BaPbF6 (R-3m): theory against experiment

Volume: lab: 15.08 Å³/atom (diffraction) | calculated: WC 15.82 Å³/atom; DFT-PBEsol 15.73 Å³/atom; r²SCAN+rVV10 15.52 Å³/atom; DFT (r2SCAN) 15.85 Å³/atom; SevenNet-0 (machine-learned potential) 16.67 Å³/atom; PBE0 16.15 Å³/atom; DFT (LDA) 14.79 Å³/atom; TM 15.62 Å³/atom; PET-MAD-S 1.6 (machine-learned potential) 15.94 Å³/atom; optB88-vdW 16.34 Å³/atom; DFT-PBE 16.73 Å³/atom; hybrid DFT (HSE06) 16.18 Å³/atom; MACE-MPA-0 (machine-learned potential) 16.99 Å³/atom; r²SCAN0 15.59 Å³/atom
Lattice constant a: lab: 7.45 Å (diffraction) | calculated: DFT-PBEsol 7.61 Å; DFT (r2SCAN) 7.609 Å; hybrid DFT (HSE06) 7.654 Å
Lattice constant c: lab: 7.53 Å (diffraction) | calculated: hybrid DFT (HSE06) 7.65 Å; DFT-PBEsol 7.576 Å; DFT (r2SCAN) 7.589 Å